Calculated properties

With r²SCAN+D4, we obtain for C6FI2N3O6 (space group C2) (under an applied pressure of 2 GPa) a cell volume per atom of 14.2 Å³ per atom.
With r²SCAN, we obtain for CaCuAs (space group P4/nmm) a cell volume per atom of 19.5 Å³ per atom.
With GGA-PBEsol, we obtain for RbKSrCr2O8 (space group R3m) (+4.5% (0001) biaxial strain) a cell volume per atom of 16.2 Å³ per atom.
Calculations on KTlInF7 (space group Amm2) with GGA-PBEsol yield a cell volume per atom of 15.7 Å³ per atom.
With GGA-PBEsol, we obtain for Ba4Zn2Al (space group R-3m) a cell volume per atom of 36.7 Å³ per atom.
Calculations on AgCu2Cl4 (space group P-42m) (under an applied pressure of 2 GPa) with GGA-PBEsol yield a cell volume per atom of 21.0 Å³ per atom.
With vdW-DF-cx, we obtain for Cs2TiClBr5 (space group I4mm) a cell volume per atom of 32.2 Å³ per atom.
Calculations on YPt2Sn (space group P63/mmc) (+1.5% uniaxial strain along [1-100]) with r²SCAN yield a cell volume per atom of 20.3 Å³ per atom.
With PET-OMAD-S+D3(BJ) (machine-learned potential), we obtain for Cs2KYBr6 (space group Fm-3m) a cell volume per atom of 37.4 Å³ per atom.
With GGA-PBEsol, we obtain for AlB5N3P3 (space group Cm) a cell volume per atom of 9.3 Å³ per atom.
Calculations on MgSb4O8 (space group P-1) with MACE-MPA-0 (machine-learned potential) yield a cell volume per atom of 15.0 Å³ per atom.
With SevenNet-0+D3(BJ) (machine-learned potential), we obtain for CClN (space group I4mm) a cell volume per atom of 23.9 Å³ per atom. Measurements on CClN (Pmmn) find a volume of 21.63 Å³/atom (diffraction).
With SevenNet-0+D3(BJ) (machine-learned potential), we obtain for C28Cl14O6 (space group P21/c) a cell volume per atom of 16.3 Å³ per atom.
Calculations on RbBiV2O6 (space group I-42m) with GGA-PBEsol (remark: doubtful) yield a cell volume per atom of 11.3 Å³ per atom.
Calculations on Ta2Ti2BiSb (space group I4mm) with N12 (remark: doubtful: it relaxed to a cell whose proportions differ from the given one's by over 8%) yield a cell volume per atom of 19.2 Å³ per atom.
With SG4, we obtain for RaPtCl6 (space group R-3m) (+0.75% biaxial strain in the (0001) plane) a cell volume per atom of 26.7 Å³ per atom.